Simulation summary

Calculations on TiFeH3 (space group P4mm) with r2SCAN meta-GGA yield a maximum atomic magnetic moment μ_max of 1.91 μB, a magnetization of 0.00 T and a magnitude of the spin polarisation of the Fermi-level density of states of 0.0 %.
With r2SCAN meta-GGA, we obtain for MnTl2Bi2 (space group Ibam) a maximum atomic magnetic moment μ_max of 4.10 μB, a magnetization of 0.00 T, a magnitude of the spin polarisation of the Fermi-level density of states of 0.0 % and an energy gain of the FM state over the most stable alternative spin configuration of -32 meV per magnetic atom.
Calculations on Mg2NiN2 (space group I4/mmm) with GGA-PBE yield a maximum atomic magnetic moment μ_max of 0.88 μB, a magnetization of 0.00 T, a magnitude of the spin polarisation of the Fermi-level density of states of 0.0 % and an energy gain of the FM state over the most stable alternative spin configuration of -94 meV per magnetic atom.
With r2SCAN+U+rVV10, we obtain for Cs2MnCl4F2 (space group I4/mmm) a maximum atomic magnetic moment μ_max of 2.68 μB, a magnetization of 0.00 T and an energy gain of the FM state over the most stable alternative spin configuration of -3 meV per magnetic atom.
With r2SCAN meta-GGA, we obtain for MgNi3InSe2 (space group R-3m) a maximum atomic magnetic moment μ_max of 0.33 μB, a magnetization of 0.00 T, a magnitude of the spin polarisation of the Fermi-level density of states of 0.0 % and an energy gain of the FM state over the most stable alternative spin configuration of -7 meV per magnetic atom.
Calculations on Lu2CuRuO6 (space group P21/c) with r2SCAN meta-GGA yield a maximum atomic magnetic moment μ_max of 1.06 μB, a magnetization of 0.00 T and an energy gain of the FM state over the most stable alternative spin configuration of -46 meV per magnetic atom.
With r2SCANh, we obtain for ScWCl6 (space group Fm-3m) a maximum atomic magnetic moment μ_max of 1.75 μB, a magnetization of 0.00 T and an energy gain of the FM state over the most stable alternative spin configuration of -39 meV per magnetic atom.
With r2SCAN meta-GGA, we obtain for Na2SrNiF6 (space group Pc) (remark: the magnetic order is undecided) a maximum atomic magnetic moment μ_max of 1.71 μB, a magnetization of 0.18 T and an energy gain of the FM state over the most stable alternative spin configuration of 0.0 meV per magnetic atom.
With GGA-PBE, we obtain for Eu2AuAs (space group Fm-3m) a maximum atomic magnetic moment μ_max of 6.82 μB, a magnetization of 1.58 T, a magnitude of the spin polarisation of the Fermi-level density of states of 83 % and an energy gain of the FM state over the most stable alternative spin configuration of 22 meV per magnetic atom.
With r2SCAN+rVV10, we obtain for CuC2O4·2H2O (space group C2/m) a maximum atomic magnetic moment μ_max of 0.71 μB, a magnetization of 0.00 T and an energy gain of the FM state over the most stable alternative spin configuration of -46 meV per magnetic atom.
With r2SCAN+U, we obtain for Sm2FeMoO6 (space group P21/c) (remark: 4f moments left out) a maximum atomic magnetic moment μ_max of 3.96 μB, a magnetization of 0.19 T and an energy gain of the FM state over the most stable alternative spin configuration of -122 meV per magnetic atom.
Calculations on TiV2I6 (space group P-31m) with r2SCAN+U+rVV10 yield a maximum atomic magnetic moment μ_max of 2.69 μB, a magnetization of 0.00 T and an energy gain of the FM state over the most stable alternative spin configuration of -11 meV per magnetic atom.
Calculations on Cs3Co2O5 (space group Cm) with r2SCAN+U yield a maximum atomic magnetic moment μ_max of 2.86 μB, a magnetization of 0.00 T and an energy gain of the FM state over the most stable alternative spin configuration of -115 meV per magnetic atom.
Calculations on Co7Pt (space group Fm-3m) with r2SCAN meta-GGA yield a maximum atomic magnetic moment μ_max of 2.04 μB, a magnetization of 1.74 T, a magnitude of the spin polarisation of the Fermi-level density of states of 68 % and an energy gain of the FM state over the most stable alternative spin configuration of 128.4 meV per magnetic atom.
With r2SCAN+U, we obtain for MgMn2(BO3)2 (space group P21212) a maximum atomic magnetic moment μ_max of 4.24 μB, a magnetization of 0.00 T and an energy gain of the FM state over the most stable alternative spin configuration of -14 meV per magnetic atom.
With r2SCAN meta-GGA, we obtain for Sr2Mn2BiAs3 (space group Cm) a maximum atomic magnetic moment μ_max of 3.98 μB, a magnetization of 0.00 T, a magnitude of the spin polarisation of the Fermi-level density of states of 1 % and an energy gain of the FM state over the most stable alternative spin configuration of -413 meV per magnetic atom.
With r2SCAN+rVV10, we obtain for MnCl2·H2O (space group Pnma) (remark: the magnetic order is undecided) a maximum atomic magnetic moment μ_max of 4.13 μB, a magnetization of 0.00 T and an energy gain of the FM state over the most stable alternative spin configuration of -1 meV per magnetic atom.
Calculations on Co2Ag15O3 (space group P-3m1) with r2SCAN meta-GGA yield a maximum atomic magnetic moment μ_max of 0.40 μB, a magnetization of 0.03 T and a magnitude of the spin polarisation of the Fermi-level density of states of 30 %.
Calculations on TaMnBe (space group Amm2) with r2SCAN meta-GGA yield a maximum atomic magnetic moment μ_max of 2.85 μB, a magnetization of 0.00 T and a magnitude of the spin polarisation of the Fermi-level density of states of 0.0 %.
With r2SCAN+rVV10, we obtain for K2TcF6 (space group P-3m1) a maximum atomic magnetic moment μ_max of 1.72 μB, a magnetization of 0.00 T and an energy gain of the FM state over the most stable alternative spin configuration of -2 meV per magnetic atom.
With r2SCAN+U, we obtain for FeGeOsO6 (space group P312) a maximum atomic magnetic moment μ_max of 4.01 μB, a magnetization of 0.25 T and an energy gain of the FM state over the most stable alternative spin configuration of 21 meV per magnetic atom.
Calculations on RbVMoCl6 (space group P3m1) with r2SCAN+U yield a maximum atomic magnetic moment μ_max of 2.42 μB, a magnetization of 0.00 T and an energy gain of the FM state over the most stable alternative spin configuration of -358 meV per magnetic atom.
Calculations on Mn3IrSi (space group P213) with GGA-PBE yield a maximum atomic magnetic moment μ_max of 3.00 μB, a magnetization of 0.44 T, a magnitude of the spin polarisation of the Fermi-level density of states of 24 % and an energy gain of the FM state over the most stable alternative spin configuration of -143 meV per magnetic atom. Measurements on it find an ordered moment of 2.97 μB (for Mn, 10 K, neutron powder diffraction).
Calculations on Mn4AsBr5 (space group I41/a) with r2SCAN+U+rVV10 yield a maximum atomic magnetic moment μ_max of 4.35 μB, a magnetization of 0.00 T and an energy gain of the FM state over the most stable alternative spin configuration of -46 meV per magnetic atom.
With r2SCAN+U, we obtain for LiMoO2 (space group Pmmn) a maximum atomic magnetic moment μ_max of 1.65 μB and a magnetization of 0.00 T.
With r2SCAN meta-GGA, we obtain for Co9Ga8Ge2 (space group R-3m) a maximum atomic magnetic moment μ_max of 0.82 μB and a magnitude of the spin polarisation of the Fermi-level density of states of 25 %.
With r2SCAN meta-GGA, we obtain for T-La2CuO4 (space group I4/mmm) a maximum atomic magnetic moment μ_max of 0.50 μB, a magnetization of 0.00 T and an energy gain of the FM state over the most stable alternative spin configuration of -93 meV per magnetic atom. When La2CuO4 (Cmce) is measured, the ordered moment is 0.6 μB (for Cu, neutron diffraction).
Calculations on Co2P2O7 (space group C2/m) with r2SCAN+U yield a maximum atomic magnetic moment μ_max of 2.63 μB, a magnetization of 0.00 T and an energy gain of the FM state over the most stable alternative spin configuration of -3 meV per magnetic atom.
Calculations on Ta2MnCo4Ir (space group P4/mmm) with GGA-PBE yield a maximum atomic magnetic moment μ_max of 2.04 μB, a magnetization of 0.00 T, a magnitude of the spin polarisation of the Fermi-level density of states of 0.0 % and an energy gain of the FM state over the most stable alternative spin configuration of -36 meV per magnetic atom.
With GGA-PBE, we obtain for Fe2Be3Zn (space group P63/mmc) a maximum atomic magnetic moment μ_max of 2.15 μB, a magnetization of 0.79 T, a magnitude of the spin polarisation of the Fermi-level density of states of 15 % and an energy gain of the FM state over the most stable alternative spin configuration of 102 meV per magnetic atom.
Calculations on Gd2ReRu3 (space group P63/mmc) with r2SCAN meta-GGA yield a maximum atomic magnetic moment μ_max of 7.12 μB, a magnetization of 1.49 T, a magnitude of the spin polarisation of the Fermi-level density of states of 3 % and an energy gain of the FM state over the most stable alternative spin configuration of 17 meV per magnetic atom.
Calculations on Lu3Fe5O12 (space group Ia-3d) with r2SCAN+U yield a maximum atomic magnetic moment μ_max of 3.97 μB, a magnetization of 0.25 T and an energy gain of the FM state over the most stable alternative spin configuration of -188 meV per magnetic atom. In the lab, it shows a saturation magnetisation of 0.1815 T (garnet, 295 K).